Crystal & Symmetry & System & Method & Remark & Result & experiment \\
\hline
Mn2FeNi & Pmm2 & at 4 GPa & LAK & - & density of states N(E) averaged over approximately EF ± 0.2 eV 1.053 states/eV per atom; Fermi-surface average of vF 2.252 10⁵ m/s & - \\
K3Mg2F7 & I4/mmm & - & r²SCAN & - & ε(0) 6.0 & - \\
ordered Mg0.5Zn0.5O & P4/nmm, No. 129 & superlattice period 2 + 2 & PET-OMat-S (machine-learned potential) & - & atomic volume 9.9 Å³/atom & - \\
BeO & F-43m & - & Tersoff (force field) & - & E − E(P42/mnm) -162.8 meV per atom & - \\
SrH2PbO2Cl2 & Cm & - & MACE-MPA-0+D3(BJ) (machine-learned potential) & - & atomic volume 17.8 Å³/atom & - \\
dysprosium manganese oxide (DyMn2O6) & P-31m, No. 162 & - & TASK & - & net spin moment 0.00 μB per atom & - \\
AgHfPd & P4/nmm & - & SevenNet-l3i5 (machine-learned potential) & - & atomic volume 18.5 Å³/atom & - \\
Ca-Pt-Ag compound Ca6PtAg & Amm2, No. 38 & uniaxial [010] strain of +2.25% & TM & - & density of states N(E) averaged over approximately EF ± 0.2 eV 0.737 states/eV per atom & - \\
MgCd6Se6Te & R3m & - & PBEsol & - & elastic stiffness coefficient c13 34.92 GPa; elastic stiffness coefficient c33 78.70 GPa; elastic stiffness coefficient c44 12.60 GPa; Poisson's ratio from the Hill-averaged bulk and shear moduli 0.363; polycrystalline longitudinal sound velocity 3.590 km s⁻¹; polycrystalline transverse sound velocity 1.664 km s⁻¹ & - \\
Hf-Cu-Ga compound HfCuGa & P-6m2, No. 187 & - & PET-OMat-S (machine-learned potential) & - & elastic stiffness coefficient c44 86.47 GPa; highest Γ-point phonon frequency of the simulation cell 248.7 1/cm; Poisson's ratio from the Hill-averaged bulk and shear moduli 0.253; polycrystalline longitudinal sound velocity 4.593 km s⁻¹; polycrystalline transverse sound velocity 2.641 km s⁻¹; Debye temperature derived from elastic moduli 344.0 K & - \\
RbKBaSrBr6 & R3, No. 146 & - & LAK & doubtful: it includes the strain energy of another functional's geometry & enthalpy of formation -2.39 eV per atom & - \\
Rb2MgICl3 & Immm, No. 71 & - & HSE06+BSE & - & exciton binding energy (lowest direct state) 0.746 eV; first bright exciton energy EX 4.529 eV; BSE refractive index at 589 nm 1.821 & - \\
ordered Sn0.125Ge0.875 & R3, No. 146 & - & HSE06 & - & computed band gap 0.00 eV & Sn0.125Ge0.875 (alloy, Fd-3m): band gap 0.49 eV (film, 4 K, photoluminescence peak) \\
KSePS & Cc, No. 9 & - & PBEsol & - & nearest-neighbor distance averaged over S atoms 2.037 angstrom & - \\
yttrium scandium antimonide (YScSb) & P4/nmm, No. 129 & - & r²SCAN & - & density of states N(E) averaged over approximately EF ± 0.2 eV 0.817 states/eV per atom; intraband plasma frequency ωp (isotropic average) 2.759 eV; ħω_p,ab 3.220 eV; bare c-axis plasma frequency ωp,c 1.447 eV; (ρλ)_avg over directions 20.84 10⁻¹⁶ Ω m²; resistivity–mean free path product in the basal plane 15.53 10⁻¹⁶ Ω m² & - \\
RbLiPdF6 & P312 & - & r2SCAN+D3(BJ)-ATM & doubtful & hole effective mass mh* harmonically averaged over directions 6.634 m₀ & - \\